{"formula": "TiZrW2N4", "sg": "Amm2, #38", "xc": "HSE06", "cell volume per atom [Å3/atom]": 10.3}
{"formula": "ScCuIn", "sg": "P6_3/mmc, #194", "xc": "LDA", "cell volume per atom [Å3/atom]": 17.4}
{"formula": "MgS2O6", "sg": "R3, #146", "xc": "SCAN+rVV10", "cell volume per atom [Å3/atom]": 13.4}
{"formula": "VWMo2S6Se2", "sg": "P1", "xc": "GFN1-xTB (tight binding)", "remark": "doubtful: it relaxed to a cell whose proportions differ from the given one's by over 8%", "cell volume per atom [Å3/atom]": 16.7}
{"formula": "KCuH2", "sg": "C2/m, #12", "case": "uniaxially strained by +1% along [001]", "xc": "PBEsol", "cell volume per atom [Å3/atom]": 15.6}
{"formula": "CsInH4", "sg": "F-43m, #216", "xc": "SCAN+rVV10", "cell volume per atom [Å3/atom]": 21.6}
{"formula": "Y3NiGa3Si2", "sg": "P-62m, #189", "xc": "SevenNet-0 (machine-learned potential)", "cell volume per atom [Å3/atom]": 18.9}
{"formula": "Cu3Nb2O8", "sg": "P-1, #2", "xc": "PBEsol", "remark": "not the ground state", "cell volume per atom [Å3/atom]": 11.4}
{"formula": "Cs2TiSe3", "sg": "Cmcm, #63", "xc": "r2SCAN", "cell volume per atom [Å3/atom]": 35.4}
{"formula": "SrPdAg4", "sg": "P-6m2, #187", "xc": "HSE12s", "cell volume per atom [Å3/atom]": 21.5}
{"formula": "RuNi", "sg": "P3m1, #156", "xc": "r2SCAN", "cell volume per atom [Å3/atom]": 12.2}
{"formula": "BeHgCdO3", "sg": "Imm2, #44", "xc": "PBEsol", "cell volume per atom [Å3/atom]": 12.5}
{"formula": "IrRuPt2O8", "sg": "Immm", "xc": "PBEsol", "remark": "doubtful", "cell volume per atom [Å3/atom]": 10.6}
{"formula": "IrPt2Al2", "sg": "P-3m1, #164", "xc": "WC", "cell volume per atom [Å3/atom]": 15.1}
{"formula": "BaIn2", "sg": "Imma, #74", "xc": "r2SCAN", "cell volume per atom [Å3/atom]": 32.6}
{"formula": "lithium", "sg": "Im-3m, #229", "case": "uniaxially strained by -2.4% along [001]", "xc": "OFR2", "cell volume per atom [Å3/atom]": 19.6, "measured": "unstrained Li (Im-3m): volume = 21.05 Å³/atom (20 K, diffraction)"}
{"formula": "K2ZnTe2", "sg": "Ibam, #72", "xc": "HSE06", "cell volume per atom [Å3/atom]": 36.2}
{"formula": "vanadium tetraphosphide", "sg": "C2/c, #15", "case": "-1.6% (100) biaxial strain", "xc": "LDA", "cell volume per atom [Å3/atom]": 14.8}
{"formula": "MgHfAg4", "sg": "Cmmm", "case": "at 3 GPa", "xc": "r2SCAN", "cell volume per atom [Å3/atom]": 17.5}
{"formula": "LaAuSb", "sg": "P6_3mc, #186", "xc": "rSCAN", "cell volume per atom [Å3/atom]": 27.3, "measured": "LaAuSb (P63/mmc): volume = 26.13 Å³/atom (295 K, diffraction)"}
{"formula": "MnCo4Tl2In", "sg": "Pmmm, #47", "xc": "HSE06", "remark": "doubtful: the cell isn't fully relaxed", "cell volume per atom [Å3/atom]": 17.3}
{"formula": "TiV2CN2", "sg": "P-3m1, #164", "xc": "r2SCAN+SOC", "cell volume per atom [Å3/atom]": 9.0}
{"formula": "NiZn2Si", "sg": "I4/mmm", "xc": "r2SCAN+rVV10", "cell volume per atom [Å3/atom]": 12.4}
{"formula": "magnesium germanium phosphide", "sg": "P-4m2, #115", "xc": "vdW-DF-cx", "cell volume per atom [Å3/atom]": 22.0}
{"formula": "Ba2TlTaO6", "sg": "Fm-3m", "xc": "PBEsol", "cell volume per atom [Å3/atom]": 14.8}
{"formula": "Sr2Sb2O2S3", "sg": "C2/m, #12", "xc": "PBEsol", "cell volume per atom [Å3/atom]": 21.3}
{"formula": "Mg2TiSe4", "sg": "Fd-3m, #227", "case": "external pressure of 1.5 GPa", "xc": "LDA", "cell volume per atom [Å3/atom]": 22.2}
{"formula": "Mg5Gd", "sg": "P2/m", "xc": "r2SCAN", "remark": "doubtful: it relaxed to a cell whose proportions differ from the given one's by over 8%", "cell volume per atom [Å3/atom]": 24.5}
{"formula": "LaLi4Ag2", "sg": "I4/mmm", "xc": "vdW-DF-C09", "cell volume per atom [Å3/atom]": 18.5}
{"formula": "ordered HgSe0.25Te0.75", "sg": "P3m1, #156", "xc": "LDA", "cell volume per atom [Å3/atom]": 32.2}
{"formula": "YAu", "sg": "P6_3/mmc, #194", "xc": "MACE-MPA-0 (machine-learned potential)", "cell volume per atom [Å3/atom]": 26.5, "measured": "YAu (Pm-3m): volume = 22.54 Å³/atom (diffraction)"}
{"formula": "CdAl4As4S", "sg": "R3m, #160", "case": "+1.5% (0001) biaxial strain", "xc": "PBEsol", "cell volume per atom [Å3/atom]": 23.7}